Task: estimate the HSE12s result for ordered In0.8Ga0.2As (No. 44) (-1% axial strain in the [100] direction).
Answer: theoretical band gap 0.6 eV
As measured, In0.8Ga0.2As (alloy, zinc blende, F-43m) has a band gap of 0.55 eV (film, 77 K, photoluminescence).

Q: What does GGA-PBEsol give for InGa2BP4 (No. 160)?
A: The theoretical band gap is 0.2 eV.

Q: What does HSE give for Nb4Mo3Ru (No. 47)?
A: The theoretical band gap is 0.0 eV.

Task: estimate the HSE result for LaScCN2O2 (No. 156) (cell parameters taken from LaYCN2O2).
Answer: theoretical band gap 4.4 eV

Q: What does HSE give for In2GaAl2Sb5 (I-4m2)?
A: The theoretical band gap is 1.0 eV.

Q: What does sX-LDA give for bismuthinite (Bi2S3) (Pnma) (+1.5% biaxial strain in the (100) plane, other dimensions held)?
A: The theoretical band gap is 1.7 eV.
Experiment gives unstrained Bi2S3 (Pnma) a band gap of 1.3 eV (direct).

Task: estimate the HSE result for In3Ga3Sb2P4 (No. 8) (biaxially strained by -1.6% in the (001) plane).
Answer: theoretical band gap 0.8 eV

Q: What does GGA-PBEsol give for ordered Al0.5In0.5F2 (No. 15)?
A: The theoretical band gap is 2.6 eV.

Q: What does M06-SX give for ordered Ga0.5Al0.5P0.5Sb0.5 (No. 160)?
A: The theoretical band gap is 0.9 eV.

Task: estimate the DD-r2SCANH result for PbZn3Se2Te2 (No. 8) (cell parameters taken from CdZn3Se2Te2).
Answer: theoretical band gap 1.6 eV

Task: estimate the vdW-DF-cx result for ordered Zn1.5Cd0.5BiPN4 (No. 1).
Answer: theoretical band gap 1.2 eV

Task: estimate the AM05 result for AgCuAl2 (No. 160).
Answer: theoretical band gap 0.0 eV

Q: What does revM11 give for pyrite-type germanium dioxide?
A: The theoretical band gap is 8.8 eV.
When GeO2 (rutile, P42/mnm) is measured, the band gap is 4.68 eV.

Task: estimate the r²SCAN result for LuHOSe (No. 11).
Answer: theoretical band gap 2.6 eV

Q: What does HSE give for Al4NP2Sb (No. 115) (biaxially strained by -1.6% in the (110) plane)?
A: The theoretical band gap is 0.9 eV.

Task: estimate the HSE12s+SOC result for Cs2Ag2TiS4 (C222).
Answer: theoretical band gap 2.6 eV
Measurements on Cs2Ag2TiS4 (P42/mcm) find a band gap of 2.44 eV (optical absorption).